Pt₈In₂Te (space group P4/mmm, no. 123); GGA-PBEsol; lattice parameter a 4.012 Å; unit cell dimension c 11.51 Å; density ρ 17.18 g/cc; average nearest-neighbor distance ⟨d_NN⟩ 2.755 Å; shortest Pt–neighbor distance in the first coordination shell 2.686 Å; maximum distance from Pt to its first-shell neighbors 2.837 Å
NiCuAl (space group Cm, no. 8), +1.2% uniaxial strain along [001]; GGA-PBE; lattice parameter a 10.58 Å; lattice constant b 2.745 Å; unit cell dimension c 5.265 Å; density ρ 6.666 g/cc; average nearest-neighbor distance ⟨d_NN⟩ 2.481 Å; shortest Ni–neighbor distance in the first coordination shell 2.442 Å
GeZnO₂ (space group P3m1, no. 156), at 10 GPa; GGA-PBEsol; lattice parameter a 3.022 Å; unit cell dimension c 18.31 Å; density ρ 5.849 g/cc; average nearest-neighbor distance ⟨d_NN⟩ 1.971 Å; average of the 4 shortest interatomic distances from the Ge site 2.127 Å
Cu3Ti-type Cu₃Sn; GGA-PBEsol; lattice parameter a 4.264 Å; lattice constant b 5.443 Å; unit cell dimension c 4.776 Å; density ρ 9.269 g/cc; average nearest-neighbor distance ⟨d_NN⟩ 2.598 Å; shortest Sn–neighbor distance in the first coordination shell 2.694 Å; vs lab value: a = 4.32, b = 5.49, c = 4.74 Å (diffraction, on the paper's own axes), density 8.9 g/cm³ (orthorhombic Cu3Ti type)
CsKTeCl₆ (space group F4̄3m, no. 216); GGA-PBE; lattice parameter a 10.56 Å; density ρ 2.888 g/cc; average nearest-neighbor distance ⟨d_NN⟩ 2.822 Å; shortest Cs–neighbor distance in the first coordination shell 3.735 Å; maximum distance from Cs to its first-shell neighbors 3.735 Å
ordered Sn₀.₅Si₀.₅C (space group P3m1, no. 156), +2.4% biaxial strain in the (0001) plane; GGA-PBE; lattice parameter a 3.429 Å; unit cell dimension c 16.42 Å; density ρ 5.090 g/cc; average nearest-neighbor distance ⟨d_NN⟩ 2.009 Å; shortest Si–neighbor distance in the first coordination shell 1.870 Å; maximum distance from Si to its first-shell neighbors 2.065 Å
PbSnSe₂ (space group R3̄m, no. 166), at 4 GPa; GGA-PBEsol; lattice parameter a 4.170 Å; unit cell dimension c 20.45 Å; density ρ 7.827 g/cc; average nearest-neighbor distance ⟨d_NN⟩ 2.933 Å; shortest Pb–neighbor distance in the first coordination shell 2.985 Å; maximum distance from Pb to its first-shell neighbors 2.985 Å
Ag₅CuSn₂ (space group Pmm2, no. 25), +3% uniaxial strain along [100]; r²SCAN; lattice parameter a 4.860 Å; lattice constant b 5.831 Å; unit cell dimension c 5.142 Å; density ρ 9.575 g/cc; average nearest-neighbor distance ⟨d_NN⟩ 2.877 Å; shortest Cu–neighbor distance in the first coordination shell 2.898 Å
HgZnSnSe2S2 (space group C2); GGA-PBEsol; lattice parameter a 7.949 Å; lattice constant b 10.88 Å; unit cell dimension c 5.669 Å; density ρ 5.713 g/cc; average nearest-neighbor distance ⟨d_NN⟩ 2.410 Å; conventional unit cell angle β 134.0 °
CaTl₂Si₂ (space group P4mm, no. 99), +0.5% biaxial strain in the (110) plane; GGA-PBEsol; lattice parameter a 4.489 Å; unit cell dimension c 7.129 Å; density ρ 5.837 g/cc; average nearest-neighbor distance ⟨d_NN⟩ 2.836 Å; shortest Si–neighbor distance in the first coordination shell 2.747 Å; maximum distance from Si to its first-shell neighbors 3.249 Å
ZnCd₂WN₄ (space group Pc, no. 7); r²SCAN; lattice parameter a 5.613 Å; lattice constant b 5.883 Å; unit cell dimension c 8.877 Å; density ρ 7.704 g/cc; average nearest-neighbor distance ⟨d_NN⟩ 1.991 Å; conventional unit cell angle β 128.8 °
ordered Mg₀.₅Zn₀.₅Se (space group P6₃mc, no. 186); GGA-PBE; lattice parameter a 4.148 Å; unit cell dimension c 13.56 Å; density ρ 4.070 g/cc; average nearest-neighbor distance ⟨d_NN⟩ 2.512 Å; shortest Zn–neighbor distance in the first coordination shell 2.485 Å; maximum distance from Zn to its first-shell neighbors 2.525 Å
wurtzite zinc monoselenide, -1.5% biaxial strain in the (0001) plane; GGA-PBE; lattice parameter a 3.988 Å; unit cell dimension c 6.710 Å; density ρ 5.188 g/cc; average nearest-neighbor distance ⟨d_NN⟩ 2.462 Å; shortest Zn–neighbor distance in the first coordination shell 2.462 Å; maximum distance from Zn to its first-shell neighbors 2.483 Å; vs lab value: unstrained ZnSe (wurtzite, P63mc): a = 4.01, c = 6.54 Å, density 5.28 g/cm³
WNbS₂Se₂ (space group P3m1, no. 156), +0.8% biaxial strain in the (0001) plane; PBE+D3(BJ); lattice parameter a 3.314 Å; unit cell dimension c 12.31 Å; density ρ 7.073 g/cc; average nearest-neighbor distance ⟨d_NN⟩ 2.484 Å; shortest W–neighbor distance in the first coordination shell 2.431 Å; maximum distance from W to its first-shell neighbors 2.551 Å
Y₂ScInN₄ (space group I4̄m2, no. 119); r²SCAN; lattice parameter a 4.775 Å; unit cell dimension c 9.427 Å; density ρ 6.081 g/cc; average nearest-neighbor distance ⟨d_NN⟩ 2.326 Å
FeCoNi₂ (space group Pmm2, no. 25), -2% biaxial strain in the (001) plane; GGA-PBEsol; lattice parameter a 3.412 Å; lattice constant b 3.421 Å; unit cell dimension c 7.125 Å; density ρ 9.271 g/cc; average nearest-neighbor distance ⟨d_NN⟩ 2.416 Å; shortest Co–neighbor distance in the first coordination shell 2.416 Å
Sr2ZrTiO6 (space group Amm2); GGA-PBEsol; lattice parameter a 7.941 Å; lattice constant b 5.730 Å; unit cell dimension c 5.792 Å; density ρ 5.171 g/cc; average nearest-neighbor distance ⟨d_NN⟩ 2.063 Å
Ba₄Zr₃VO₁₂ (space group P4/mmm, no. 123); PBE+U; lattice parameter a 4.198 Å; unit cell dimension c 16.55 Å
ordered Hf₀.₅Ti₀.₅Si (space group Cmmm, no. 65); GGA-PBE; lattice parameter a 3.778 Å; lattice constant b 4.520 Å; unit cell dimension c 7.593 Å; density ρ 7.236 g/cc; average nearest-neighbor distance ⟨d_NN⟩ 2.644 Å
Zr₄Mo₅Fe₃ (space group C2/m, no. 12), +1% uniaxial strain along [010]; GGA-PBE; lattice parameter a 9.148 Å; lattice constant b 5.270 Å; unit cell dimension c 8.959 Å; density ρ 8.270 g/cc; average nearest-neighbor distance ⟨d_NN⟩ 2.732 Å; shortest Fe–neighbor distance in the first coordination shell 2.552 Å
barium zirconium trisilicate (space group P6̄c2, no. 188); GGA-PBE; lattice parameter a 6.847 Å; unit cell dimension c 10.14 Å; density ρ 3.684 g/cc; average nearest-neighbor distance ⟨d_NN⟩ 1.751 Å; shortest O–neighbor distance in the first coordination shell 1.626 Å; maximum distance from O to its first-shell neighbors 1.659 Å; vs lab value: a = 6.755, c = 9.98 Å (bazirite, synthetic), density 3.85 g/cm³ (benitoite structure, X-ray density, X-ray powder diffraction)
cubic yttrium(III) oxide; GGA-PBEsol; lattice parameter a 10.54 Å; density ρ 5.121 g/cc; average nearest-neighbor distance ⟨d_NN⟩ 2.240 Å; shortest Y–neighbor distance in the first coordination shell 2.237 Å; maximum distance from Y to its first-shell neighbors 2.318 Å; vs lab value: a = 10.62 Å (D5_3 (bixbyite type), diffraction), density 5.03 g/cm³ (cubic, theoretical density)
Co₂OS (space group R3̄m, no. 166), spins ferromagnetic; GGA-PBEsol; lattice parameter a 2.892 Å; unit cell dimension c 16.70 Å; density ρ 6.835 g/cc; average nearest-neighbor distance ⟨d_NN⟩ 2.136 Å
Ca₂YV₃O₈ (space group P1̄, no. 2); PBE+U; lattice parameter a 3.859 Å; lattice constant b 3.947 Å; unit cell dimension c 11.85 Å